Simulation summary

A15 Mo3Al [Pm-3n]
functional: DFT (r2SCAN)
mean atomic volume: 15 Å³/atom

cadmium zinc selenide (Cd₃ZnSe₄) [P3m1, No. 156]
functional: hybrid DFT (HSE06)
calculated electronic band gap: 1.6 eV

TeO₂ [C2, No. 5], +3% (100) biaxial strain
functional: DFT (r2SCAN)
calculated minimum vertical band gap: 3.471 eV
measured: unstrained TeO2 (alpha-TeO2 (paratellurite), P41212): smallest direct gap = 3.79 eV (powder, diffuse reflectance spectroscopy)

Hg4S3Se [Pmn21]
functional: SOGGA
mean atomic volume: 26 Å³/atom

Hg₃ZnSe₃Te [R3m, No. 160]
functional: Stillinger-Weber (force field)
K0: 54 GPa

cerium scandium silicide (CeScSi) [I4/mmm, No. 139]
functional: SevenNet-0 (machine-learned potential)
remark: without LO-TO splitting
maximum zone-center phonon frequency (no LO-TO splitting): 214 cm^-1

indium gallium aluminum antimonide (InGa₂AlSb₄) [I4̄, No. 82], [110] axis strained uniaxially by +2%
functional: PET-MAD-S 1.6 (machine-learned potential)
mean atomic volume: 31 Å³/atom

B2NP [Pmn21]
functional: DFT-PBEsol
Voigt–Reuss–Hill shear modulus: 204.4 GPa
isotropic Young's modulus in the Voigt–Reuss–Hill (VRH) scheme: 472.1 GPa
Voigt-Reuss-Hill Poisson ratio ν_VRH: 0.155
empirical Vickers hardness estimate: 30.86 GPa
polycrystalline P-wave velocity: 12.44 km/s

SrZrP₂O₈ [P3̄m1, No. 164]
functional: MS-PBEl
mean atomic volume: 15 Å³/atom

In₂Al₃GaP₄Sb₂ [Cm, No. 8]
functional: PET-OMat-S (machine-learned potential)
mean atomic volume: 26 Å³/atom

In₂Al₂PBi₃ [P3m1, No. 156]
functional: BLYP
formation energy: -0.2 eV/atom

Lu₃AlC₂F₄ [Cm, No. 8]
functional: PET-MAD-S 1.6 (machine-learned potential)
minimum optical phonon frequency ω_min at the Γ point (imaginary modes negative): -218.3 cm^-1

hafnium titanium selenide (Hf₂TiSe₆) [R3̄, No. 148]
functional: HSE06+D3(BJ)
remark: without LO-TO splitting
maximum zone-center phonon frequency (no LO-TO splitting): 274 cm^-1

InGa2Te2Se [Cm]
functional: r²SCAN+D3(BJ)
formation energy: -0.5 eV/atom

Ag3SO4F [P-43m], -3% uniaxial strain along [110], other dimensions held
functional: r²SCAN+D4
calculated minimum vertical band gap: 2.273 eV

copper zinc tin oxide (CuZnSn₂O₆) [R3, No. 146]
functional: SevenNet-l3i5 (machine-learned potential)
remark: doubtful: the cell is unstable against strain in DFT
C11: 235.9 GPa
C12: 156.9 GPa
C13: 92.41 GPa
C33: 186.8 GPa
C44: -18.29 GPa